compound & symmetry & case & theory & remark & result & measured \\
\hline
B2 PtAl & - & +1.5% biaxial strain in the (001) plane, other dimensions held & PBE & - & density of states N(E) averaged over approximately E_F ± 0.2 eV 0.349 states/eV per atom; strain energy E_s 7.882 meV atom⁻¹; mean in-plane stress σ_∥ (positive = tensile) 5.323 GPa & - \\
Cs6OI4 & R-3c & - & MACE-MPA-0 (machine-learned potential) & without LO-TO splitting & maximum zone-center phonon frequency (no LO-TO splitting) 191 cm^-1 & - \\
LiCS₂ & P2₁/c, No. 14 & - & LDA & - & V/N 15.6 Å3/atom & - \\
HfGeO₄ & P4̄2₁m, No. 113 & +2.4% biaxial strain in the (001) plane, other dimensions held & PBEsol & - & theoretical minimum direct band gap 2.115 eV & - \\
W₂MoS₃Se₃ & Cm, No. 8 & - & GFN1-xTB (tight binding) & - & V/N 18.0 Å3/atom & - \\
Li4TaCo3O8 & R-3m & -1.5% uniaxial strain along [0001] & PBEsol & - & mean transverse strain ε_trans 0.309 % & - \\
ordered AlP₀.₅Sb₀.₅ & P4̄m2, No. 115 & +1.2% shear strain between [110] and [001] & PET-OMAD-S (machine-learned potential) & - & strain energy E_s 0.451 meV atom⁻¹; shearing stress 0.499 GPa & - \\
rutile-type CaBr₂ & - & +1% uniaxial strain along [110] & PBEsol & - & a-axis length 6.780 angstrom; unit cell dimension c 4.305 angstrom; D_calc 3.355 g/cm^3; avg. NN distance r_NN 2.870 angstrom; distance from calcium to the closest atom in its first coordination shell 2.864 angstrom; first-shell Ca bond distance (max.) 2.907 angstrom & unstrained CaBr2 (orthorhombic, Pnnm): density = 3.353 g/cm³ (298 K) \\
In4ClSe2S & Cm & - & PBE & - & Cl-site bond length averaged over the 2 nearest neighbours 2.696 angstrom & - \\
AgCuAs₂S₂ & Pmn2₁, No. 31 & - & LDA & - & density of states N(E) averaged over approximately E_F ± 0.4 eV 0.087 states/eV per atom & - \\
MgCd2ZnSe4 & Pm & - & HSE06@PBE & - & theoretical band gap E_g 1.83 eV & - \\
ordered Sn₀.₅Si₀.₅O₂ & F4̄3m, No. 216 & - & PBE & - & Voigt–Reuss–Hill shear modulus 22.23 GPa; isotropic Young's modulus in the Voigt–Reuss–Hill (VRH) scheme 62.27 GPa; C11 118.8 GPa; C12 96.69 GPa; C44 35.39 GPa; Poisson's ratio (Hill) 0.400 & - \\
ordered MnHg₀.₅Cd₀.₅ & Fm3̄m, No. 225 & - & RPBE & - & density of states N(E) averaged over approximately E_F ± 0.2 eV 0.550 states/eV per atom; Fermi velocity averaged over the Fermi surface 4.265 10⁵ m/s; largest on-site spin moment 3.701 Bohr magnetons & - \\
Ba₃HfSn₂O₉ & P4/mmm, No. 123 & on the lattice of Sr3HfSn2O9 & PBEsol & - & electron effective mass m* 0.28 m0 & - \\
BaSeO4 & F-43m & - & revPBE+D3(BJ) & - & theoretical band gap E_g 3.31 eV & - \\
MoNbSe₄ & P6̄m2, No. 187 & - & GFN1-xTB (tight binding) & - & density of states N(E) averaged over approximately E_F ± 0.2 eV 0.805 states/eV per atom & - \\
Fe₄Co & Fmmm, No. 69 & +3% uniaxial strain along [100] & PBEsol & - & V/N 11.0 Å3/atom & - \\
Ag & Fm3̄m, No. 225 & - & r2SCAN & - & V/N 17.3 Å3/atom & volume = 16.87 Å³/atom (diffraction) \\
TaNb₂AsO₁₀ & P4mm, No. 99 & - & PBEsol & - & directionally averaged hole effective mass (harmonic mean) 1.411 m0 & - \\
BaHg & Pm3̄m, No. 221 & +2% biaxial strain in the (001) plane & PBE+D4 & - & V/N 36.5 Å3/atom & - \\
AlBP₂ & P4̄m2, No. 115 & - & PBE & - & theoretical minimum direct band gap 0.769 eV & - \\
GaAl₂PAs₂ & I4̄m2, No. 119 & - & GFN1-xTB (tight binding) & - & wavenumber of the lowest-lying optical phonon at the Brillouin zone centre (negative if imaginary) 64.59 cm^-1 & - \\
Sc6Cr8Rh7Ga8 & Fm-3m & - & PBE & - & E_f -0.35 eV/atom & - \\
ordered Mg₀.₅Zn₀.₅O & P3̄m1, No. 164 & - & LDA & - & theoretical band gap E_g 1.84 eV & Mg0.5Zn0.5O (alloy, P63mc): band gap = 4.5 eV (film) \\
PdCdInZn & P4mm & - & MACE-MPA-0 (machine-learned potential) & - & V/N 18.6 Å3/atom & - \\
Ag₃As & Pmm2, No. 25 & - & PET-MAD-S 1.6 (machine-learned potential) & - & V/N 17.7 Å3/atom & - \\
Ga₃Al₂N₂As₃ & R3m, No. 160 & - & PBE & - & density of states N(E) averaged over approximately E_F ± 0.2 eV 0.087 states/eV per atom & - \\
LiScBr4 & Cmmm & - & PBE+D3(BJ) & - & relative permittivity ε_r (electronic contribution, averaged over directions) 4.154; n_∞ (orientational average) 2.038 & - \\
HfSiO₄ & F4̄3m, No. 216 & - & PBE & - & theoretical band gap E_g 4.96 eV & HfSiO4 (amorphous): band gap = 6.0 eV \\
Al₄TeSeS₂ & P3m1, No. 156 & - & PET-OMAD-S+D3(BJ) (machine-learned potential) & - & wavenumber of the lowest-lying optical phonon at the Brillouin zone centre (negative if imaginary) 28.62 cm^-1 & - \\
Cu₂AlGaO₄ & P3̄m1, No. 164 & -2.4% biaxial strain in the (10-10) plane, other dimensions held & SevenNet-l3i5 (machine-learned potential) & - & strain energy E_s 20.00 meV atom⁻¹; mean in-plane stress σ_∥ (positive = tensile) -13.16 GPa & - \\
Hf₂TaNbC₄ & I4/mmm, No. 139 & - & MS2 & doubtful: it includes the strain energy of another functional's geometry & ΔE vs. P4/mmm order 5.912 meV atom⁻¹ & - \\